Computed values

We ran LDA on DyY intermetallic (space group P-6m2) (ε_[0001] = +0.8%, uniaxial) and found that its computed energy band gap is 0.0 eV.
In experiments on Zn3InGaO6 (amorphous), the optical gap is 2.95 eV (298 K, nominal target composition, film Zn content differs, Tauc plot). We ran WC on the zinc indium gallium oxide Zn3InGaO6 (space group R3m) and found that its computed energy band gap is 1.1 eV.
We ran r2SCAN on C14 Laves phase ThMn2 (space group P63/mmc) (strained +1.5% in shear between [0001] and [1-100]) and found that its computed energy band gap is 0.0 eV.
Measurements on MgNb2O6 (Pbcn) find an optical gap of 4.2 eV (single crystal, 15 K, optical absorption edge). When columbite-type MgNb2O6 is calculated with PBE, the computed energy band gap is 3.7 eV.
We ran LDA on β-SnF2 (+2% axial strain along [100] at fixed cross-section) and found that its computed energy band gap is 3.2 eV.
We ran PBE0@PBE on the yttrium lutetium tantalum oxide YLuTa2O8 (space group C2) (ε_[010] = +1%, uniaxial) and found that its computed energy band gap is 6.7 eV.
When Cd2OTe (space group P3m1) is calculated with MS2, the computed energy band gap is 0.0 eV.
When BN (P63/mmc) is measured, the band gap is 6.4 eV (hexagonal, approximate). When h-BN (space group P63/mmc) is calculated with LDA, the computed energy band gap is 3.4 eV.
In experiments on Bi2Se3 (R-3m), the band gap is 0.27 eV (tetradymite, 298 K). When paraguanajuatite (Bi2Se3) is calculated with B3LYP, the computed energy band gap is 0.9 eV.
When the barium strontium tin oxide BaSr2Sn3O9 (space group P4/mmm) is calculated with HSE06, the computed energy band gap is 2.8 eV.
We ran PBE+D3(BJ) on ZrPtS2Se2 (space group P2/m) and found that its computed energy band gap is 0.4 eV.
As measured, unstrained WO3 (monoclinic, P21/c) has a band gap of 2.8 eV. We ran GW (G0W0 from PBE) on cubic WO3 (+1% (001) biaxial strain, out-of-plane dimension fixed) and found that its computed energy band gap is 1.0 eV.
We ran PBEsol on ordered LiTa0.5Nb0.5O3 (space group Amm2) (biaxially strained by +4.5% in the (100) plane) and found that its computed energy band gap is 3.4 eV.
In the lab, unstrained Cs3Sb2I9 (layered perovskite, P-3m1) shows a band gap of 2.05 eV. We ran HSE06@PBE on Cs3Sb2I9 (space group P-3m1) (biaxially strained by +1.6% in the (0001) plane) and found that its computed energy band gap is 2.0 eV.
When the barium hafnium oxide Ba3HfO5 (space group I4/mcm) is calculated with LDA, the computed energy band gap is 2.7 eV.
We ran HSE06@PBE on LiSe2O2Cl (space group Imm2) (at the lattice parameters of LiS2O2Cl) and found that its computed energy band gap is 1.6 eV.